Calculated properties

Compound & Space group & Case & Method & Remark & Result & experiment \\
\hline
orthorhombic VRe & Imma & - & HSE03 & - & polycrystalline shear wave velocity 3.368 km/s; Debye characteristic temperature from elastic data 466.9 K & - \\
monoclinic AgCu$_{2}$Al$_{5}$ & Cm & - & DFT-r2SCAN & - & length of lattice vector a 8.996 Å; cell parameter along the b axis 2.806 Å; cell length c 9.534 Å; crystal density 5.204 g/cm^3; mean NN distance 2.623 Å; β angle of the conventional unit cell 101.3 ° & - \\
GdAg2In & Fm-3m & +4.5% shear strain between [110] and [001] & DFT-PBEsol & - & average DOS within approximately ±0.2 eV of the Fermi level 0.417 states/eV per atom; average v$_{F}$ 6.130 10⁵ m/s; spin polarisation of the electronic states near the Fermi level -23.55 %; maximum site-projected spin moment 7.013 μB; total energy per atom referenced to zero strain 5.727 meV atom⁻¹; shear stress component 1.954 GPa & - \\
orthorhombic InGa$_{3}$AsBi$_{3}$ & Amm2 & - & AM05 & - & formation energy per atom 0.0 eV/atom & - \\
rhombohedral GdKSe$_{2}$ & R$\bar{3}$m & keeping the GdTlSe$_{2}$ lattice & PBEsol+SOC & - & calculated bandgap 1.0 eV & - \\
cubic CaH$_{2}$ (calcium hydride) & Fm$\bar{3}$m & (001) plane strained biaxially by +1% & DFT-PBEsol & - & volume 13 Å³/atom & unstrained CaH2 (Pnma): volume 12.25 Å³/atom (150 K, diffraction) \\
triclinic C$_{12}$H$_{4}$P$_{2}$Se$_{2}$ & P$\bar{1}$ & - & r2SCAN+D3(BJ) & - & calculated minimum direct band gap 0.771 eV & - \\
orthorhombic Co$_{6}$PdCu & Pmm2 & - & PBEsol+DMFT & - & largest paramagnetic-state d-shell local moment at long times 0.898 μB; maximum equal-time d-shell moment 1.649 μB; m*/m$_{band}$ 2.300 & - \\
UFe3B2 & P6/mmm & +4.5% biaxial strain in the (0001) plane & DFT-r2SCAN & - & volume 11 Å³/atom & unstrained UFe3B2 (P6/mmm): volume 11.04 Å³/atom (diffraction) \\
rhombohedral Fe$_{6}$C$_{3}$N$_{2}$ & R$\bar{3}$m & under 6 GPa pressure & AM05 & - & average DOS within approximately ±0.4 eV of the Fermi level 0.820 states/eV per atom & - \\
wolframite-type gallium tantalate & P2/c & - & HSE06+BSE & doubtful: the k-points may have missed a band edge, or a crossing of bands & binding energy E$_{b}$ of the lowest-energy direct exciton 0.569 eV & - \\
trigonal MgCu$_{2}$Zn$_{3}$Si$_{2}$ & P3m1 & - & DFT-HSE06 & - & average DOS within approximately ±0.2 eV of the Fermi level 0.224 states/eV per atom & - \\
monoclinic Hf$_{3}$Zr$_{2}$N$_{4}$ & C2/m & - & DFT-r2SCAN & - & length of lattice vector a 10.59 Å; cell parameter along the b axis 3.198 Å; cell length c 7.929 Å; crystal density 10.95 g/cm^3; mean NN distance 2.224 Å; β angle of the conventional unit cell 119.1 ° & - \\
trigonal Ga2 La1 Y1 Zn2 & #164 & - & SevenNet-l3i5 (machine-learned potential) & - & formation energy per atom -0.6 eV/atom & - \\
monoclinic CdZrSi$_{2}$O$_{7}$ & C2 & - & GW (G0W0 from HSE06) & - & calculated bandgap 6.4 eV & - \\
tetragonal Cu$_{3}$Ag & I4/mmm & - & PBEsol+SOC & - & average DOS within approximately ±0.2 eV of the Fermi level 0.292 states/eV per atom; average v$_{F}$ 10.75 10⁵ m/s & - \\